Simulation summary

Compound; Symmetry; System; Functional; Result; experiment
SnPtS2Te2; Cm; Cl substituting for Te (site 3 of 3), 1 in 8; DFT (PBEsol); "unit-cell edge length a 13.01 Å; b-axis length 7.622 Å; lattice parameter c 7.703 Å; doped-site bond distance d_avg, averaged over the 3 nearest neighbours 2.745 Å; relative change in volume per atom -1.174 %"; -
MoAl2; P4/mmm; under +0.75% of biaxial strain in the (001) plane; DFT (PBE); "unit-cell edge length a 4.598 Å; lattice parameter c 2.751 Å"; -
HfZrS2Se2; #156; Cl_S (next to 3 Zr), 1 in every 8 substituted; PBE+D3(BJ); "unit-cell edge length a 3.660 Å; lattice parameter c 11.90 Å; doped-site bond distance d_avg, averaged over the 3 nearest neighbours 2.669 Å; relative change in volume per atom -0.062 %"; -
BaCu2As2; #139; -; DFT (PBEsol); "unit-cell edge length a 4.177 Å; lattice parameter c 11.52 Å"; a = 4.445, c = 10.073 Å (ThCr2Si2 type, single crystal, 300 K, single-crystal X-ray diffraction)
Bi2Sb2Se3Te3; #8; Pb_Bi (next to 6 Se), 1 in every 6 substituted; PBE+D3(BJ); "unit-cell edge length a 7.246 Å; b-axis length 4.212 Å; lattice parameter c 19.58 Å; doped-site bond distance d_avg, averaged over the 6 nearest neighbours 3.037 Å; relative change in volume per atom -0.508 %"; -
Ge3Si3N8; R-3m; In substituting for Ge (6-fold site), 1 in 6; DFT (PBEsol); "unit-cell edge length a 5.676 Å; lattice parameter c 14.11 Å; doped-site bond distance d_avg, averaged over the 6 nearest neighbours 2.124 Å; relative change in volume per atom 3.209 %"; -
Hf2ZrTiO8; Pm; -; DFT (PBEsol); "unit-cell edge length a 5.699 Å; b-axis length 3.393 Å; lattice parameter c 7.281 Å"; -
MgAl2S2Se2; #109; Cl_S, 12.5% Cl-doped; DFT (PBEsol); "unit-cell edge length a 7.422 Å; lattice parameter c 10.42 Å; doped-site bond distance d_avg, averaged over the 4 nearest neighbours 2.675 Å; relative change in volume per atom 0.964 %"; -
ordered Hf0.4Ti0.6N; #139; O_N (next to 1 Hf and 5 Ti), 10% O-doped; DFT (PBEsol); "unit-cell edge length a 3.078 Å; lattice parameter c 21.64 Å; doped-site bond distance d_avg, averaged over the 6 nearest neighbours 2.178 Å; relative change in volume per atom 0.135 %"; -
Hf3ZrMoWN6; R3; -; DFT (r2SCAN); "unit-cell edge length a 5.216 Å; lattice parameter c 17.34 Å"; -
In2GaTe2Se; P3m1; Si substituting for Ga, 1 in 4; DFT (r2SCAN); "unit-cell edge length a 4.304 Å; lattice parameter c 10.26 Å; doped-site bond distance d_avg, averaged over the 6 nearest neighbours 2.848 Å; relative change in volume per atom 0.681 %"; -
tetragonal copper(I) iodide; -; -; r²SCAN+D3(BJ); "unit-cell edge length a 4.055 Å; lattice parameter c 6.327 Å; theoretical density 6.080 g/cm³; average nearest-neighbor distance ⟨dNN⟩ 2.640 Å; average interlayer spacing 6.327 Å"; CuI (marshite, sphalerite type, F-43m): density = 5.71 g/cm³ (299 K, X-ray diffraction)
Ce2LaO3; #164; -; DFT (PBEsol); "unit-cell edge length a 3.512 Å; lattice parameter c 8.641 Å"; -
NaO3Cl; #2; -; DFT (PBEsol); "unit-cell edge length a 4.172 Å; b-axis length 5.369 Å; lattice parameter c 6.464 Å"; -
ordered Hf0.5Zr0.5O2; #50; -; DFT (PBE); "unit-cell edge length a 5.102 Å; b-axis length 5.246 Å; lattice parameter c 5.103 Å; theoretical density 8.114 g/cm³; average nearest-neighbor distance ⟨dNN⟩ 2.070 Å; average bond length from Hf to its 4 closest atoms 2.086 Å"; -
TaWTi2N4; P3m1; -; DFT (PBEsol); "unit-cell edge length a 2.878 Å; lattice parameter c 22.14 Å"; -
Ti2CN; #141; As_N, 1 in every 8 substituted; DFT (r2SCAN); "unit-cell edge length a 4.343 Å; lattice parameter c 8.742 Å; doped-site bond distance d_avg, averaged over the 6 nearest neighbours 2.344 Å; relative change in volume per atom 4.844 %"; -
TiRuO4; #65; -; DFT (PBEsol); "unit-cell edge length a 6.476 Å; b-axis length 6.583 Å; lattice parameter c 2.940 Å; theoretical density 5.642 g/cm³; average nearest-neighbor distance ⟨dNN⟩ 1.954 Å; separation of the closest pair of atoms 1.940 Å"; -
SO6I2; C2/c; -; PBE+D3(BJ); "unit-cell edge length a 15.29 Å; b-axis length 4.711 Å; lattice parameter c 9.910 Å; theoretical density 4.274 g/cm³; average nearest-neighbor distance ⟨dNN⟩ 1.716 Å; angle between the a and c axes of the conventional cell 123.7 deg"; -
α-quartz GeO2; P3221; Bi substituting for Ge, 11.1% Bi; DFT (PBEsol); "unit-cell edge length a 5.189 Å; lattice parameter c 5.734 Å; doped-site bond distance d_avg, averaged over the 4 nearest neighbours 2.108 Å; relative change in volume per atom 5.138 %"; -
ordered GeTe0.25Se0.75; #160; -; DFT (PBE); "unit-cell edge length a 8.094 Å; lattice parameter c 10.62 Å; theoretical density 5.417 g/cm³; average nearest-neighbor distance ⟨dNN⟩ 2.685 Å; average bond length from Ge to its 3 closest atoms 2.713 Å"; -
ordered AlSe0.75S0.25; #156; Zn_Al (site 2 of 4), 1 in every 16 substituted; PBE+D3(BJ); "unit-cell edge length a 3.711 Å; lattice parameter c 15.69 Å; doped-site bond distance d_avg, averaged over the 4 nearest neighbours 2.459 Å; relative change in volume per atom -1.495 %"; -
WMoS2Te2; #156; Bi_Te (site 1 of 4), 1 in every 12 substituted; PBE+D3(BJ); "unit-cell edge length a 3.315 Å; lattice parameter c 25.76 Å; doped-site bond distance d_avg, averaged over the 3 nearest neighbours 2.878 Å; relative change in volume per atom -0.106 %"; -
TaW2N3; #187; O_N (site 3 of 4), 16.7% O-doped; DFT (PBEsol); "unit-cell edge length a 2.870 Å; lattice parameter c 19.16 Å; doped-site bond distance d_avg, averaged over the 6 nearest neighbours 2.418 Å; relative change in volume per atom 10.71 %"; -